Simulation summary

With PBE, we obtain for CsCl-type ruthenium aluminide a density of states within about 0.2 eV of the Fermi level of 0.804 states/eV per atom, a shear modulus (Hill average) of 107.4 GPa, a Young's modulus (Hill average) of 273.6 GPa, an elastic constant C11 of 317.2 GPa, an elastic constant C12 of 144.1 GPa and an elastic constant C44 of 124.0 GPa. Experimentally, it has a shear modulus of 106 GPa (polycrystal, experimental column of Table 8) and a Young's modulus of 267 GPa. With PBE, we obtain for beta-quartz silica (remark: doubtful: it includes the strain energy of another functional's geometry) a formation energy of -2.76 eV per atom. In experiments on SiO2 (low quartz (α-quartz), P3121), the formation enthalpy is -910.9 kJ/mol (298 K). With PBE, we obtain for Pt3PdSi4 [Pm, #6] ([100] axis strained uniaxially by -1%) a volume of 15.2 Å³ per atom. With LDA, we obtain for a sheet of indium monosulfide (under an in-plane biaxial strain of -1%) an ionization energy of 5.93 eV. Calculations on TaWMoS6 [P3m1] (+1.5% biaxial strain in the (0001) plane) with r2SCAN+D3(BJ) yield a strain normal to the (0001) plane of -0.630 %. Calculations on zirconium monosulfide [P63/mmc, #194] with r2SCAN yield a density of states within about 0.2 eV of the Fermi level of 0.392 states/eV per atom. Calculations on rock-salt rubidium chloride with PBE yield a volume of 37.8 Å³ per atom. As measured, it has a volume of 35.63 Å³/atom (diffraction). Calculations on NbTi3O8 [P63mc, #186] with LAK (remark: doubtful) yield a density of states within about 0.4 eV of the Fermi level of 0.320 states/eV per atom.